compound; symmetry; case; functional; remark; result; experiment
Mo3ReS5Se3; P3m1; +1.6% biaxial strain in the (0001) plane; LAK; doubtful; "density of electronic states g(E) within roughly 0.4 eV on either side of the Fermi level 0.150 states/eV per atom; spin polarisation of the electronic states near the Fermi level 59.80 %"; -
trigonal NbMo3S7Se; #156; +0.5% biaxial strain in the (0001) plane; rev-vdW-DF2; doubtful; density of electronic states g(E) within roughly 0.4 eV on either side of the Fermi level 0.190 states/eV per atom; -
TiMoN2; P3m1; -4.5% biaxial strain in the (10-10) plane; DFT-PBEsol; -; "density of electronic states g(E) within roughly 0.4 eV on either side of the Fermi level 0.420 states/eV per atom; E(ε) − E(0) 94.82 meV atom⁻¹; average in-plane stress (tensile positive) -35.31 GPa"; -
hexagonal Rh5B4; #194; at 15 GPa; DFT-PBE; -; density of electronic states g(E) within roughly 0.4 eV on either side of the Fermi level 0.313 states/eV per atom; -
cubic CuCr2O4; -; -; DFT-PBEsol; doubtful; "density of electronic states g(E) within roughly 0.4 eV on either side of the Fermi level 0.514 states/eV per atom; spin polarisation of the electronic states near the Fermi level 98.24 %"; -
hexagonal AuCo2Sn; #187; no spin; LAK; doubtful; density of electronic states g(E) within roughly 0.4 eV on either side of the Fermi level 1.233 states/eV per atom; -
trigonal In3Ti2AlO9; #164; -; SCAN; -; density of electronic states g(E) within roughly 0.4 eV on either side of the Fermi level 0.175 states/eV per atom; -
trigonal Sb8Se3Te; #156; on the lattice of Bi8Se3Te; DFT-PBE; doubtful; density of electronic states g(E) within roughly 0.4 eV on either side of the Fermi level 0.473 states/eV per atom; -
monoclinic PdCrO2; #12; +2% biaxial strain in the (001) plane, other dimensions held; DFT-PBEsol; -; "density of electronic states g(E) within roughly 0.4 eV on either side of the Fermi level 0.335 states/eV per atom; max. atomic spin moment ms 2.592 Bohr magnetons; E(ε) − E(0) 8.475 meV atom⁻¹; average in-plane stress (tensile positive) 6.469 GPa"; unstrained PdCrO2 (delafossite, R-3m): ordered moment = 2.2 μB (single crystal, for Cr, 2 K, single-crystal neutron diffraction)
ZrMoN2; P3m1; -; MS2; -; density of electronic states g(E) within roughly 0.4 eV on either side of the Fermi level 0.407 states/eV per atom; -
rhombohedral Ta5V2C6Si; #160; -; DFT-PBEsol; -; density of electronic states g(E) within roughly 0.4 eV on either side of the Fermi level 0.465 states/eV per atom; -
cubic MoSTe; #216; -; DFT-r2SCAN; -; density of electronic states g(E) within roughly 0.4 eV on either side of the Fermi level 0.666 states/eV per atom; -
NbIr6Ge6; P6/mmm; -; DFT-PBE; -; density of electronic states g(E) within roughly 0.4 eV on either side of the Fermi level 0.416 states/eV per atom; -
orthorhombic Ti4CoAl7; #44; -3% biaxial strain in the (001) plane; PBE+rVV10L; -; density of electronic states g(E) within roughly 0.4 eV on either side of the Fermi level 0.579 states/eV per atom; -
TaWB4; P-6m2; -; DFT-PBEsol; -; density of electronic states g(E) within roughly 0.4 eV on either side of the Fermi level 0.228 states/eV per atom; -
monoclinic Cr3SnO8; #12; -; RPBE; -; "density of electronic states g(E) within roughly 0.4 eV on either side of the Fermi level 0.296 states/eV per atom; spin polarisation of the electronic states near the Fermi level 99.85 %; max. atomic spin moment ms 2.000 Bohr magnetons"; -
monoclinic Mo3VS7Se; #8; +1.12% shear strain between [001] and [010]; GFN1-xTB (tight binding); -; density of electronic states g(E) within roughly 0.4 eV on either side of the Fermi level 0.409 states/eV per atom; -
FeIr; R-3m; -; DFT-PBE; doubtful: the average over energy may be far from the value at the Fermi level itself, and can even change the other way; density of electronic states g(E) within roughly 0.4 eV on either side of the Fermi level 0.922 states/eV per atom; -
HfV2H4; I41/a; -1.5% biaxial strain in the (001) plane, other dimensions held; DFT-r2SCAN; -; "density of electronic states g(E) within roughly 0.4 eV on either side of the Fermi level 0.421 states/eV per atom; E(ε) − E(0) 5.118 meV atom⁻¹; average in-plane stress (tensile positive) -6.526 GPa"; -
monoclinic HfTi5N6; #12; +1.6% biaxial strain in the (010) plane; DFT (LDA); -; "density of electronic states g(E) within roughly 0.4 eV on either side of the Fermi level 0.408 states/eV per atom; E(ε) − E(0) 9.056 meV atom⁻¹; average in-plane stress (tensile positive) 9.508 GPa"; -
trigonal WNbAl10; #149; -2% uniaxial strain along [0001]; rev-vdW-DF2; doubtful; density of electronic states g(E) within roughly 0.4 eV on either side of the Fermi level 0.297 states/eV per atom; -
tetragonal MoAl2; #141; +2% biaxial strain in the (001) plane; DFT (LDA); -; density of electronic states g(E) within roughly 0.4 eV on either side of the Fermi level 0.806 states/eV per atom; -
monoclinic HfZrTiN3; #12; +1% biaxial strain in the (001) plane; DFT-PBE; -; density of electronic states g(E) within roughly 0.4 eV on either side of the Fermi level 0.325 states/eV per atom; -
tetragonal Sr5Si3; #140; -; DFT-PBEsol; doubtful; density of electronic states g(E) within roughly 0.4 eV on either side of the Fermi level 0.489 states/eV per atom; -